compound  space group  system  theory  remark  calculated smallest direct gap [eV]  measured
CaInAsO  P6₃mc, #186  -  r2SCAN meta-GGA  -  1.299  -
MgZn2O3  I4/mmm  at 6 GPa  evGW@r2SCAN  doubtful: differences from other cells or methods may come from unequal k-meshes, smearings or other settings  5.674  MgZn2O3 (alloy, P63mc): band gap 3.99 eV (film, optical transmission)